Benchmark for C12H14N2O2S2 (P-1)

Volume
- expt.: 10.42 Å³/atom (120 K, diffraction)
- calculated, r2SCAN+rVV10: 9.67 Å³/atom